First-principles data

We ran r2SCAN on MnB2 [No. 191] ((11-20)-plane biaxial strain: -1.2%) (remark: not the ground state; doubtful) and found that its E_strain is 2.498 meV per atom and its half-trace of the in-plane stress tensor (compression negative) is -3.820 GPa.
When ScAlN2 [P3m1] (on the lattice of GaAlN2) is calculated with HSE06, the calculated band gap is 4.11 eV.
When Zr3HfO8 [P-43m] is calculated with r2SCAN, the conduction-band effective mass is 1.36 m₀.
We ran optB86b-vdW on CuCdO2 [No. 160] (-0.5% strain applied along the [0001] axis) and found that its near-Fermi-level density of states (DOS, window half-width ≈ 0.2 eV) is 0.810 states/eV per atom, its Fermi velocity averaged over the Fermi surface is 1.913 10⁵ m/s and its maximum spin magnetic moment on a single atom is 0.001 Bohr magnetons.
When 3C-SiC [F-43m] is calculated with PBEsol, the energy per atom referenced to the P3m1 structure is 1.00 meV per atom.
We ran LDA on GaLuO3 [No. 161] and found that its conduction-band effective mass is 0.38 m₀.
When PbCsI3 [No. 140] (+1.2% strain applied along the [100] axis) is calculated with PBE+D3, the conduction-band effective mass is 0.18 m₀.
We ran PBEsol on Sn2In2Ag2Au3 [No. 44] ((100)-plane biaxial strain: -2.25%) and found that its calculated band gap is 0.00 eV.
When IrRhCo8 [P3m1] (+0.75% biaxial strain in the (0001) plane) is calculated with MACE-MPA-0 (machine-learned potential), the E_strain is 2.001 meV per atom and the half-trace of the in-plane stress tensor (compression negative) is 3.517 GPa.
We ran GLLB-SC on Ga3P2As [Cc] and found that its reciprocal of the direction-averaged inverse hole effective mass is 0.207 m₀.
When ordered AlSb0.25As0.75 [No. 215] ((001)-plane biaxial strain: +2.25%) is calculated with PBEsol, the calculated direct band gap is 0.520 eV.
When Ni4GeSi3 [Pm] is calculated with SCAN (remark: doubtful: it includes the strain energy of another functional's geometry), the formation energy from the elements is -0.45 eV atom⁻¹.
We ran rev-vdW-DF2 on In4C2Sn [No. 160] ((0001)-plane biaxial strain: +4.5%) and found that its near-Fermi-level density of states (DOS, window half-width ≈ 0.2 eV) is 0.360 states/eV per atom and its half-trace of the in-plane stress tensor (compression negative) is 4.760 GPa.
We ran optB88-vdW on NbHfPb2O6 [No. 123] ((001)-plane biaxial strain: -1.5%) and found that its near-Fermi-level density of states (DOS, window half-width ≈ 0.2 eV) is 0.373 states/eV per atom and its half-trace of the in-plane stress tensor (compression negative) is -5.702 GPa.
Experimentally, MoP (P-6m2) has a volume of 14.35 Å³/atom (diffraction). When MoP [No. 194] is calculated with PBE, the average volume per atom is 14.5 Å³ per atom.
We ran PBE+U on Ru24ScGd4 [No. 217] and found that its formation energy from the elements is 0.05 eV atom⁻¹.